{"formula": "L10 NiPt", "sg": "P4/mmm", "case": "(100) in-plane biaxial strain of +1.2%", "experimental value": "unstrained Ni0.5Pt0.5 (alloy, Fm-3m): ordered moment = 0.28 μB (for Ni, magnetic diffuse neutron scattering)", "xc": "r2SCAN-L", "density of states within about 0.2 eV of the Fermi level [states/eV per atom]": 1.199, "mean Fermi velocity [10⁵ m/s]": 3.590, "spin polarisation near the Fermi level [%]": -60.56, "largest spin moment on one atom [μB]": 0.792, "energy relative to the unstrained cell [meV/atom]": 4.210, "mean in-plane stress, positive in tension [GPa]": 4.053}
{"formula": "rhombohedral MoCo₃Si₄", "sg": "R3", "case": "ε_biax = +1% in the (0001) plane, all other strains zero", "xc": "r²SCAN", "density of states within about 0.2 eV of the Fermi level [states/eV per atom]": 0.705, "energy relative to the unstrained cell [meV/atom]": 3.355, "mean in-plane stress, positive in tension [GPa]": 4.357}
{"formula": "rhombohedral BaCdZn₂", "sg": "R3m", "xc": "r²SCAN", "density of states within about 0.2 eV of the Fermi level [states/eV per atom]": 0.703, "mean Fermi velocity [10⁵ m/s]": 4.378}
{"formula": "Nb2Mn3Mo", "sg": "R-3m", "xc": "GGA-PBEsol", "density of states within about 0.2 eV of the Fermi level [states/eV per atom]": 1.232, "spin polarisation near the Fermi level [%]": 2.34, "shear modulus (Hill average) [GPa]": 75.29, "Young's modulus (Hill average) [GPa]": 202.9, "elastic constant C11 [GPa]": 329.7, "elastic constant C12 [GPa]": 161.4}
{"formula": "monoclinic Mo₂WCo₃AlGe₂", "sg": "Pm", "xc": "HSE03", "density of states within about 0.2 eV of the Fermi level [states/eV per atom]": 0.626}
{"formula": "La2Ni2In", "sg": "P4/mbm", "case": "+3.6% biaxial strain in the (100) plane", "xc": "SCAN", "density of states within about 0.2 eV of the Fermi level [states/eV per atom]": 0.741}
{"formula": "hexagonal SrPtAu₄", "sg": "P-6m2", "xc": "PBEsol+SOC", "density of states within about 0.2 eV of the Fermi level [states/eV per atom]": 0.266}
{"formula": "rhombohedral TiVSnS₆", "sg": "R3", "xc": "r²SCAN", "density of states within about 0.2 eV of the Fermi level [states/eV per atom]": 0.311}
{"formula": "monoclinic ordered La₂Ru₂Al₀.₅Ga₀.₅", "sg": "C2", "case": "(100) in-plane biaxial strain of -2.4%", "xc": "TASK", "density of states within about 0.2 eV of the Fermi level [states/eV per atom]": 0.470}
{"formula": "hexagonal HfCuGe", "sg": "P6₃/mmc", "xc": "r²SCAN", "density of states within about 0.2 eV of the Fermi level [states/eV per atom]": 0.325}
{"formula": "tetragonal CoPd₄In₅", "sg": "P4/mmm", "xc": "PBEsol+SOC", "density of states within about 0.2 eV of the Fermi level [states/eV per atom]": 0.404, "largest spin moment on one atom [μB]": 0.647, "largest orbital moment on one atom, in size [μB]": 0.052}
{"formula": "rhombohedral ordered Ta₀.₅Nb₀.₅VO₃", "sg": "R3", "case": "ferromagnetic", "xc": "BLYP", "density of states within about 0.2 eV of the Fermi level [states/eV per atom]": 0.324, "spin polarisation near the Fermi level [%]": -40.39, "largest spin moment on one atom [μB]": 2.045}
{"formula": "Mo2RhPt", "sg": "Cmmm", "xc": "TM", "density of states within about 0.2 eV of the Fermi level [states/eV per atom]": 0.719, "mean Fermi velocity [10⁵ m/s]": 4.666}
{"formula": "cubic MgNbCu₄", "sg": "F-43m", "case": "in the unit cell of MgHfCu₄", "xc": "r²SCAN", "density of states within about 0.2 eV of the Fermi level [states/eV per atom]": 0.760}
{"formula": "Nb3MoC4", "sg": "I4/mmm", "case": "on the lattice of Zr3MoC4", "xc": "r2SCAN+SOC", "density of states within about 0.2 eV of the Fermi level [states/eV per atom]": 0.490}
{"formula": "HfRuGa2", "sg": "Cmcm", "case": "on the lattice of HfCoGa2", "xc": "GAM", "density of states within about 0.2 eV of the Fermi level [states/eV per atom]": 0.720}
{"formula": "tetragonal La₂NiCd₄Ge₂", "sg": "I4/mmm", "xc": "GGA-PBEsol", "density of states within about 0.2 eV of the Fermi level [states/eV per atom]": 0.492}
{"formula": "triclinic Cu₄Al₅", "sg": "P-1", "xc": "DFT-LDA", "density of states within about 0.2 eV of the Fermi level [states/eV per atom]": 0.300}
{"formula": "tetragonal Ba₂HfTaO₆", "sg": "P4/mmm", "xc": "LDA (VWN)", "density of states within about 0.2 eV of the Fermi level [states/eV per atom]": 0.224}
{"formula": "LaAu4Zn3", "sg": "P4/mmm", "xc": "r²SCAN", "density of states within about 0.2 eV of the Fermi level [states/eV per atom]": 0.448}
{"formula": "Fe6CoNi3", "sg": "P4mm", "xc": "GGA-PBEsol", "density of states within about 0.2 eV of the Fermi level [states/eV per atom]": 0.928, "largest spin moment on one atom [μB]": 2.526}
{"formula": "rhombohedral Sc₂InTe", "sg": "R3m", "xc": "mBEEF", "density of states within about 0.2 eV of the Fermi level [states/eV per atom]": 0.741, "mean Fermi velocity [10⁵ m/s]": 2.767}
{"formula": "tetragonal Ti₂Zr₂O", "sg": "P4/mmm", "xc": "GGA-PBEsol", "density of states within about 0.2 eV of the Fermi level [states/eV per atom]": 1.097, "shear modulus (Hill average) [GPa]": 70.47, "Young's modulus (Hill average) [GPa]": 182.5, "elastic constant C11 [GPa]": 251.6, "elastic constant C12 [GPa]": 85.51, "elastic constant C13 [GPa]": 105.7}
{"formula": "hexagonal PuGa₂", "sg": "P6/mmm", "case": "(11-20) in-plane biaxial strain of +1.5%", "xc": "PBEsol+SOC", "density of states within about 0.2 eV of the Fermi level [states/eV per atom]": 1.988, "largest spin moment on one atom [μB]": 4.731, "largest orbital moment on one atom, in size [μB]": 2.311}